Compound, Space group, Case, Functional, Result, expt.
Cd7Sn3, C2/m, -, PET-OMat-S (machine-learned potential), E_f 0.0 eV/atom, -
CdSe2Zn, #115, -2% biaxial strain in the (001) plane, r2SCAN0, calculated lowest direct bandgap 2.748 eV, "unstrained CdSe2Zn (alloy, F-43m): band gap 2.1 eV (experimental value quoted from Adachi's 2009 compilation)"
Li2InGaS3Se, P1, -, r2SCAN meta-GGA, mean nearest-neighbour (NN) distance of gallium for a coordination number of 4 2.318 angstrom, -
TlGaSSe, P63mc, -, r2SCAN+D3(BJ), E_f -0.5 eV/atom, -